Computed values

[r2SCAN] CaF2-type cobalt disilicide, Ni_Co defect, 1 out of 8: average DOS within approximately ±0.4 eV of the Fermi level = 0.300 states/eV per atom
[PET-MAD-S 1.6 (machine-learned potential)] RhCuAl4 (I422): stiffness matrix element C44 = 20.73 GPa, Poisson's ratio from the Hill-averaged bulk and shear moduli = 0.423
[PET-OMat-S (machine-learned potential)] InAl4Sb5 (Imm2): E_f = -0.13 eV/atom
[r2SCAN] rhombohedral Cd5S3SeTe (R3m), As_Te defect, 1 out of 4 (remark: doubtful: the moment doesn't fit the electron count, so bands are partly filled on this k-mesh): net spin magnetization integrated over the cell = 0.556 Bohr magnetons, maximum local spin moment = 0.133 Bohr magnetons
[PBEsol] trigonal HgZn3S4 (P3m1), (11-20) surface, 9.6 Å thick: E_vac − E_CBM = 4.13 eV
[PBEsol] Ge2Sb4Se3Te5, neutral Te vacancy (site 1 of 5) in a sheet, 28-atom cell: thickness d from the bottommost to the topmost atom = 10.86 Å, mean outward displacement of first-shell atoms from the defect site = -0.058 Å, maximum change in position of a host atom = 0.259 Å
[PBE] GaAl3As4 (P2/m), Si substituting for Al (site 3 of 3), 1 in 12: average DOS within approximately ±0.4 eV of the Fermi level = 0.324 states/eV per atom
[LAK] monoclinic Ta2NbVO10 (Pm): calculated VBM–CBM gap = 1.96 eV
[SevenNet-l3i5 (machine-learned potential)] rock-salt yttrium monoselenide (Fm-3m), S_Se defect, 1 out of 16: energy of substitution = -0.46 eV
[TPSS] monoclinic InAl3Ga2N6 (Pm): volume = 11.7 A^3/atom
[r2SCAN] AlB3N4, sheet: E_vac − E_CBM = 1.17 eV
[LDA] tetragonal Ti2PtZn (P4mm), (110) surface, 4.6 Å thick: calculated VBM–CBM gap = 0.00 eV
[PBEsol] monoclinic Ga2InBAs4 (Pm), Ge_Ga defect (site 1 of 2), 1 out of 8: energy of substitution = 0.98 eV
[PBE] marcasite-type ruthenium diarsenide: cell parameter a = 5.486 Å, length of lattice vector b = 6.241 Å, unit-cell parameter c = 3.009 Å, density = 8.089 g/cm^3, average nearest-neighbor distance ⟨d_NN⟩ = 2.464 Å, smallest interatomic separation = 2.464 Å; vs experiment: a = 5.41, b = 6.17 Å (on the paper's own axes), density 8.25 g/cm³ (marcasite, from X-ray cell)
[PBE] monoclinic InGa2AlO6 (Cm): E_f = -2.03 eV/atom
[r2SCAN] rhombohedral dibarium nitride (Ba2N) (R-3m), (11-20) surface, 5.9 Å thick: average DOS within approximately ±0.2 eV of the Fermi level = 0.542 states/eV per atom
[PET-MAD-S 1.6 (machine-learned potential)] Ta2AsP (P-6m2): stiffness matrix element C44 = 161.7 GPa, Poisson's ratio from the Hill-averaged bulk and shear moduli = 0.236, v_L (polycrystal) = 5.087 km s⁻¹, polycrystalline shear wave velocity = 2.990 km s⁻¹, θ_D^el = 387.5 K
[r2SCAN+rVV10] tetragonal TiTaRu2 (P4/mmm), (110) surface, 8.7 Å thick: WF = 4.70 eV
[rev-vdW-DF2] orthorhombic In2TeS (Pmn21), (100) surface, 4.2 Å thick (remark: doubtful): calculated VBM–CBM gap = 0.92 eV
[rev-vdW-DF2] SnSi2C3 (Imm2), sheet, 2 layers (remark: doubtful): WF = 5.18 eV
[r2SCAN] HfZrTiN3 (Imm2), (010) surface, 8.9 Å film: average DOS within approximately ±0.2 eV of the Fermi level = 0.445 states/eV per atom
[LDA] rhombohedral CdPbSTe (R3m), (11-20) surface, 8.4 Å thick: ionisation energy = 5.12 eV
[PBEsol] Sn2Si3Ge5 (I-4m2), Al substituting for Si (site 2 of 2), 1 in 9: energy of substitution = 0.05 eV
[PBE+D3(BJ)] InTe (P63/mmc): cell parameter a = 4.317 Å, unit-cell parameter c = 17.57 Å
[PET-OMAD-S (machine-learned potential)] orthorhombic Ga3AlP4 (Amm2): volume = 20.2 A^3/atom
[PBE+D3(BJ)] m-gallium monotelluride: volume = 29.5 A^3/atom; vs experiment: volume 29.94 Å³/atom (diffraction)
[PBEsol] orthorhombic NaLiAg2Cl4 (Pmm2), Cd_Li defect, 1 out of 4: energy of substitution = 2.97 eV
[r2SCAN] tetragonal PbSn4SeTe4 (I4mm), (110) surface, 12.8 Å thick (remark: doubtful: it includes the strain energy of another functional's geometry): surface energy γ = 0.08 J m-2
[PBEsol] ThGe2 (Cmmm), (100) surface, 4.0 Å film: WF = 4.74 eV
[r2SCAN] orthorhombic hafnium titanate (HfTiO4) (Pmma), (100) surface, 7.8 Å thick: E_vac − E_CBM = 4.24 eV
[LDA] SrInAl2Sb (P3m1), (11-20) surface, 4.5 Å film: ionisation energy = 4.18 eV
[HSE06@PBE] InGaSSe (R3m), sheet, 3 layers (remark: doubtful): ionisation energy = 5.29 eV